Simulation summary

Q: What does HSE give for lutetium trichloride in Cmcm?
A: The theoretical smallest direct gap is 5.19 eV.

Task: estimate the r²SCAN result for hafnium(II) oxide in P-62m.
Answer: volumetric mass density 12.98 g/cm^3, energy above the lowest-energy combination of other phases 80 meV per atom, E_coh 7.39 eV per atom and DOS at the Fermi level 0.01 per eV per atom

Q: What does r²SCAN give for Ca2Pd2Hg in Immm?
A: The magnetic moment is 0.00 μB/atom.

Task: estimate the Boltzmann equation in r2SCAN, with Cd's mass set to 65.4 result for half-Heusler CdLiAs (temperature: 300, grain: 50, mass of: Cd, mass: 65.4).
Answer: relative coherence contribution to the lattice thermal conductivity at 300 K (BTE, r2SCAN, one element's mass changed) 1 %, relative weight of four-phonon processes in the scattering of heat-conducting phonons at 300 K after changing the mass of one atomic species (r2SCAN Boltzmann transport) 15 %, Λ50 at 300 K (phonon BTE, r2SCAN, mass of one element changed) 121.5 nm, BTE-calculated LTC along the a axis at 300 K using r2SCAN with one element assigned a different mass 7.53 W m⁻¹ K⁻¹, κl,b (300 K, BTE, r2SCAN, mass substitution on one element) 7.53 W m⁻¹ K⁻¹ and κph ∥ c (300 K, phonon BTE, DFT-r2SCAN, modified mass for one element) 7.53 W m⁻¹ K⁻¹

Task: estimate the anisotropic Eliashberg theory in r2SCAN result for Zr4Ni4Pb3Bi in P-43m.
Answer: anisotropic Eliashberg Tc (r2SCAN) 0.0 K

Q: What does r²SCAN give for CrHo2O6 in P21/m?
A: The formation enthalpy is -3.08 eV per atom.

Q: What does r2SCAN+rVV10 give for AlBr2F in Immm?
A: The magnetic moment is 0.00 μB/atom.

Task: estimate the HSE result for neodymium orthotantalate in Cmc21 (remark: 4f levels left out).
Answer: theoretical band gap 5.07 eV

Q: What does GGA-PBEsol give for SnNiSc in Pnma?
A: The magnetic moment is 0.00 μB/atom.

Q: What does linear response in PBEsol give for ScHfRu2 in Fm-3m?
A: The dimensionless e-ph coupling constant is 0.14.

Q: What does r2SCAN+rVV10 give for CdSb8As in Cm (treated as non-magnetic)?
A: The volumetric mass density is 6.75 g/cm^3, the E_coh is 2.64 eV per atom and the DOS at the Fermi level is 0.288 per eV per atom.

Task: estimate the r2SCAN+rVV10 result for ZnBaH in Cmcm.
Answer: formation enthalpy -0.34 eV per atom

Task: estimate the r²SCAN result for Ti2Cr2CN3 in P4/mmm.
Answer: magnetic moment 0.01 μB/atom

Q: What does GGA-PBEsol give for Hf3SbTe3 in P63/m?
A: The formation enthalpy is -0.73 eV per atom.

Q: What does r2SCAN, for the best-conducting or the mean polarisation give for CsKAu in Cmcm (remark: above a zero of ε1 at 1.09 eV that is too damped to count)?
A: The Epl of the lowest plasmon mode (best-conducting or average polarization) is 4.72 eV.

Q: What does r²SCAN give for Ba2InTaO6 in Fm-3m?
A: The mean atomic volume is 14.3 Å³/atom.

Task: estimate the r²SCAN result for Li2HgSnTe4 in I-4 (temperature: 300, doping: 20).
Answer: transport effective mass of electrons for n = 10²⁰ cm⁻³ at 300 K 0.70 mₑ, n-type Fermi surface complexity factor Nv*K* at 10²⁰ cm⁻³ and 300 K 2.0, peak thermoelectric power factor (PF) for electrons along the most favorable axis at 300 K with a constant relaxation time of 10 fs 10.5 μW/(cm K²), p-type conductivity mass at 300 K and a doping level of 10²⁰ cm⁻³ 0.67 mₑ, Fermi surface complexity factor at 300 K for a hole concentration of 10²⁰ cm⁻³ 1.9 and p-type PF_max (best axis, 300 K, τ = 10 fs) 6.7 μW/(cm K²)

Task: estimate the a learned potential, on a structure that the potential relaxed and DFT didn't result for Al2Be2Ca in I4/mmm.
Answer: MLIP-relaxed volume (no DFT relaxation) 16.37 Å³/atom, energy of formation ΔEf from a machine-learned interatomic potential at the geometry optimized with that potential rather than DFT -0.080 eV per atom and machine-learned force field energy above the hull of competing phases (MLFF-optimised geometry, not optimised by DFT) 119 meV per atom

Q: What does r²SCAN give for RuYSi in P4/nmm?
A: The mean atomic volume is 19.2 Å³/atom.

Q: What does r²SCAN give for PtTe2 in P-3m1?
A: The mean atomic volume is 26.1 Å³/atom.
When it is measured, the volume is 24.43 Å³/atom (diffraction).

Q: What does r2SCAN with independent particles and HSE06's gap, at long wavelengths give for NbOBrCl in C2 (gap: HSE06, wavelength: 496, thickness: 500)?
A: The static refractive index in the independent-particle approximation is 2.24 and the zero-frequency birefringence at the independent-particle level is 0.414.

Task: estimate the r²SCAN result for PtRb2 in Fm-3m.
Answer: volumetric mass density 5.01 g/cm^3, energy above the lowest-energy combination of other phases 123 meV per atom and E_coh 2.41 eV per atom

Task: estimate the GGA-PBEsol result for Be3Zr2Si in P-6m2.
Answer: phonon-limited resistivity along the most conductive direction at 300 K 16.92 micro-ohm cm, ρ_max/ρ_min over crystal directions 1.71, phonon-limited electrical resistivity at 77 K from the Ziman formula 2.45 micro-ohm cm, temperature coefficient of the phonon-limited resistivity at 300 K 0.42 % per K, Drude relaxation time at 300 K 11.3 fs and unscreened plasma energy ħω_p calculated with the PBEsol functional 4.31 eV

Task: estimate the r²SCAN result for Bi2Pb2BaSb2 in R-3m.
Answer: magnetic moment 0.00 μB/atom